| Formula | Space group | observed | Method | Modulus of elasticity in shear [GPa] | Young's modulus [GPa] |
|---|---|---|---|---|---|
| orthorhombic AlPd₂Sr | Pnma | - | r2SCAN | 27 | 73 |
| hexagonal Zr₃C₂Bi | P6₃/mmc | - | r2SCAN | 83 | 210 |
| monoclinic WGeAs | C2/m | - | r2SCAN | 114 | 276 |
| hexagonal Zr₂₇AsTe₂₆ | P-6m2 | - | r2SCAN | 63 | 156 |
| Y8ZnNi3F32 | C2/m | - | r2SCAN+U | 40 | 106 |
| hexagonal Zr₃AsTe₃ | P6₃/m | - | r2SCAN+rVV10 | 34 | 83 |
| alpha-PbO2-type MnF₂ | - | MnF2 (rutile, P42/mnm): shear modulus 31.65 GPa (300 K, Hill average of single-crystal constants, pulse ultrasonic) | r2SCAN+U | 25 | 69 |
| ZrNbCu | P4/nmm | - | r2SCAN | 48 | 130 |
| rhombohedral Sn₅Te₆ | R-3m | - | r2SCAN+rVV10 | 13 | 34 |
| hexagonal Ga₁₇PdNb₃₆C₁₈ | P-6m2 | - | r2SCAN | 109 | 274 |
| tetragonal Ga₂Co₅Fe | P4/mmm | - | r2SCAN | 97 | 248 |
| Rh2CdGa | P4/mmm | - | r2SCAN | 77 | 202 |
| trigonal CaSb₄Te₇ | P-3m1 | - | r2SCAN | 15 | 37 |
| rhombohedral Ni₉Lu₂Nd | R-3m | - | r2SCAN | 64 | 169 |
| tetragonal Cu₂Pd₂H | P4/mmm | - | r2SCAN+rVV10 | 63 | 168 |
| triclinic Nb₂Li₆O₇ | P-1 | - | r2SCAN | 67 | 165 |
| orthorhombic Ir₂Mo | Cmcm | - | r2SCAN | 200 | 505 |
| Ba4Ru6O19 | I23 | - | r2SCAN | 49 | 129 |
| UAl5 | Cmmm | - | r2SCAN | 42 | 108 |
| HfCo3Si2 | C2/m | - | r2SCAN | 109 | 275 |
| tetragonal Ga₅W₂ | P4/mbm | - | r2SCAN | 76 | 197 |
| cubic YGd₃O₆ | Ia-3 | - | r2SCAN+rVV10 | 60 | 158 |
| orthorhombic Bi₂I₄O₁₃ | P2₁2₁2₁ | - | r2SCAN+rVV10 | 26 | 65 |
| triclinic PdB₁₂S₁₁O₅₄ | P1 | - | r2SCAN+rVV10 | 37 | 84 |
| tetragonal NbLaSi | P4/nmm | - | r2SCAN | 36 | 93 |
| tetragonal Sc₂AsSe | I4₁/amd | - | r2SCAN | 59 | 145 |
| Ba24Zr5VO36 | P-1 | - | r2SCAN | 39 | 101 |
| orthorhombic V₂NbC | Cmcm | - | r2SCAN | 153 | 383 |
| cubic HgMgLi₂ | F-43m | - | r2SCAN | 19 | 48 |
| tetragonal FeLaSrO₄ | P4/nmm | - | r2SCAN+U | 72 | 185 |
| 15R-ZnS | - | ZnS (F-43m): shear modulus 31.5 GPa (295 K, Voigt-Reuss-Hill average of measured elastic constants); ZnS (phase not stated): Young's modulus 75 GPa (single crystal) | r2SCAN+rVV10 | 35 | 92 |
| tetragonal ScLaSb | I4/mmm | - | r2SCAN | 34 | 85 |